Calculated properties

The (100) surface of Ca3Ti2O7 (Cmc21) (ending in O over Ca, from the bulk band edges) was studied in DFT (r2SCAN), where its conduction band minimum below the vacuum level equals 1.72 eV.

Pb2CdO2Br2 (C2/m) was studied in r2SCAN+rVV10, where its nearest-neighbour Cd–O distance equals 2.15 angstrom, its nearest-neighbour Pb–O distance equals 2.30 angstrom and its nearest-neighbour Cd–Br distance equals 2.87 angstrom.

The (Si_{Hf}–Y_{Hf}) defect complex in monoclinic hafnium dioxide was studied in hybrid DFT (HSE06) (remark: some electrons of Si_Hf–Y_Hf(-3) may be the host's own; some electrons of Si_Hf(-2) may be the host's own), where its binding energy (EF at the CBM, positive = bound) equals -0.15 eV.

Within r2SCAN+U, the (001) alpha-cobalt sulphate surface (half a plane of Co termination above O) is found to have an E_surf of 0.79 J/m^2.

Within r2SCAN with HSE06 band edges, Na on Ba's site in Ba2NH (R-3m) (in the growth that favours it most) (remark: further charges may be stable) is found to have a ΔHf (EF = E_VBM + Eg/2) of 0.81 eV.

Within r2SCAN with HSE06 band edges, interstitial H in Rb2NaAl6F21 (C2) (remark: By its imaginary polar vibration the perfect crystal would distort at 0 K, and these numbers are for the undistorted form) is found to have a donor level (+1/0) above Ev of 6.85 eV, a donor level (+1/0) below Ec of 2.72 eV, an acceptor level (0/−1) above Ev of 6.92 eV and an acceptor level (0/−1) below Ec of 2.65 eV.

O vacancy in InGaO3 (R-3) was studied in r2SCAN with HSE06 band edges, where its number of unpaired electrons in the +2 charge state equals 0.00, its number of unpaired electrons in the +1 charge state equals 1 and its number of unpaired electrons in the 0 charge state equals 0.00.

Within r2SCAN with HSE06 band edges, the point defect O_{i} in strontium zinc oxide (Sr2ZnO3) (Pnma) (growth conditions most conducive to defect formation) (remark: further charges may be stable) is found to have a ΔHf (EF = E_VBM + Eg/2) of 1.90 eV.

The point defect Pm_{Zn} in Zn4P6ON12 (I-43m) was studied in r2SCAN with HSE06 band edges (remark: further charges may be stable), where its free-to-bound emission linewidth at 300 K (hole capture in charge state 0) equals 0.69 eV.

Within DFT (r2SCAN), a (100) slab of thulium copper arsenide (TmCuAs2) (P4/nmm) (TmCuAs2 termination above TmCuAs2) is found to have an E_surf of 1.26 J/m^2.

Within r2SCAN+rVV10, a randomly substituted solid solution of GaAlSb (62.2% Ga) (F-43m) is found to have a ΔEf of -0.21 eV atom⁻¹.

the (21-30) β-copper thiocyanate surface (P63mc) (CuSCN termination above CuSCN, from the bulk band edges) was studied in DFT (r2SCAN), where its IP equals 4.89 eV. As measured, CuSCN (beta-CuSCN, P63mc) has an ionisation energy of 5.72 eV (film, synchrotron photoelectron spectroscopy).

Within DFT (r2SCAN), the neutral point defect V_{Pd} in PdIrTeO6 (P-31c) (palladium chemical potential at its upper limit) is found to have a ΔEf of 1.45 eV.

Within DFT (r2SCAN), gallium aluminum oxide (Ga7AlO12) (P-1) is found to have an energy above the hull (EAH) of 2 meV atom⁻¹, a crystal binding energy relative to isolated atoms of 5.12 eV atom⁻¹ and a volumetric mass density of 5.68 g/cm3.

A (10-11) slab of magnesium iridium silicide (MgIr3Si7) (R-3c) (Si termination above Si, IrSi and Si) was studied in DFT (r2SCAN), where its E_vac − EF equals 4.66 eV.

Within DFT (r2SCAN), a (100) slab of lead indium sulfide (PbIn2S4) (Pnma) (S termination above In, from the bulk band edges) is found to have an IP of 6.67 eV.